Task: estimate the PET-MAD-S 1.6 (machine-learned potential) result for a neutral N vacancy (site 2 of 2) in Ti5CN4 [R-3m] (40-atom cell, from the pure elements).
Answer: defect formation enthalpy ΔH_f 2.7 eV

Q: What does HSE06 give for the (11-20) surface of CuPt-ordered In2SbAs [R3m] (6.7 Å film)?
A: The calculated E_g is 0.7 eV.
Measurements on InAs0.50Sb0.50 (alloy, zinc blende, F-43m) find a band gap of 0.11 eV (film, 5 K, magneto-infrared transmission).

Task: estimate the SevenNet-l3i5 (machine-learned potential) result for the (11-20) face of hexagonal WC (7.3 Å thick film).
Answer: surface energy γ 5.0 J m-2
When WC (P-6m2) is measured, the mean surface energy is 2.8 J/m².

Task: estimate the PBEsol result for the (001) face of tetragonal LiAlO2 [P4_12_12] (11.0 Å thick film).
Answer: ⟨d_NN⟩ 1.769 Å, film thickness t from the outermost nuclear positions 9.563 Å and shortest interatomic distance 1.668 Å

Q: What does r2SCAN+rVV10 give for trigonal Mo2STe3 [P3m1]?
A: The lattice parameter a is 6.888 Å and the c-axis length is 13.73 Å.

Task: estimate the PBEsol result for lead-site arsenic (next to 1 C) in a sheet of Pb3Si2C3 (with 16.7% arsenic).
Answer: average DOS within approximately ±0.4 eV of the Fermi level 0.187 states/eV per atom

Q: What does PBE0@PBE give for the (101) face of tetragonal HfSnO4 [I4_1/amd] (9.7 Å thick film)?
A: The calculated E_g is 4.4 eV.

Q: What does r2SCAN give for a neutral silicon vacancy (next to 2 Si, 4 Ti and 2 Zr) in orthorhombic ZrTi3Si8 [Amm2] (36-atom supercell, referenced to the pure elements) (remark: doubtful: it includes the strain energy of another functional's geometry)?
A: The defect formation enthalpy ΔH_f is 0.8 eV.

Q: What does PBE0@PBE give for a two-dimensional crystal of 1T-HfSe2 (number of layers: 2)?
A: The electron affinity is 4.4 eV.

Task: estimate the LDA result for the (010) face of orthorhombic NiSi [Pmmn] (6.5 Å thick film).
Answer: calculated E_g 0.0 eV
When bulk NiSi (Pnma) is measured, the band gap is 0 eV (a metal, no gap).

Q: What does SevenNet-0 (machine-learned potential) give for VCrSe2 [P-3m1] (remark: not the ground state)?
A: The average volume per atom is 18 Å³ per atom.

Task: estimate the MS2 result for the (001) face of pyrite-type SiP2 (5.7 Å thick film).
Answer: electron affinity 4.6 eV